According to HSE06 hybrid DFT, Zn7Se6Te in R3m, #160 has a calculated band gap of 1.4 eV.
At the PET-OMat-S (machine-learned potential) level, NiAgIr6 intermetallic in P4/mmm, #123 shows an energy of formation of 0.3 eV/atom.
At the DFT-LDA level, nickel carbide (Ni3C) in P6322, #182 ((10-10)-plane biaxial strain: +0.75%) shows a density of states within about 0.2 eV of the Fermi level of 0.647 states/eV per atom.
According to r2SCAN meta-GGA, Mg4La2AuAg intermetallic in Amm2, #38 (ordered Amm2 structure with 44% unlike-atom pairs) has a density of 5.665 g/cm³, a mean distance to the nearest neighbour of 2.859 Å, a lattice constant a of 8.149 Å, a lattice constant b of 13.88 Å and a lattice constant c of 10.57 Å.
At the r2SCAN meta-GGA level, tetragonal MoB (pressurized to 4 GPa) shows a change in volume of -1.198 %.
According to vdW-DF-cx, BaZn2Bi2 intermetallic in P-3m1, #164 (remark: doubtful: it includes the strain energy of another functional's geometry) has an energy of formation of -0.4 eV/atom.
According to PET-MAD-S 1.6 (machine-learned potential), SC16 GaAs (-3% axial strain in the [111] direction) has a volume of 21 Å³/atom. Experimentally, unstrained GaAs (F-43m) has a volume of 22.59 Å³/atom (diffraction).
According to LDA+U, magnesium vanadium oxide (MgVO3) in Cmcm, #63 (remark: doubtful) has a mean electron mass of 2.24 m_e.
At the TM level, iron palladium nickel nitride (FePdNi2N) in P4/mmm, #123 shows a density of states within about 0.2 eV of the Fermi level of 0.745 states/eV per atom, a spin polarisation near the Fermi level of -49.71 % and a largest spin moment on one atom of 2.839 μB.
At the HSE06 hybrid DFT level, InAl4P2As3 in I-4m2 shows a transverse speed of sound in a polycrystal of 3.407 km/s and an elastic Debye temperature of 397.4 K.
At the DFT-LDA level, Hf8FeCoZn2 intermetallic in I4/mmm, #139 shows a density of states within about 0.4 eV of the Fermi level of 0.789 states/eV per atom, a spin polarisation near the Fermi level of -3.82 % and a largest spin moment on one atom of 0.566 μB.
At the r2SCAN meta-GGA level, Hf5RhRu4 intermetallic in P4/mmm, #123 ((001)-plane biaxial strain: -1%) shows a volume of 17 Å³/atom.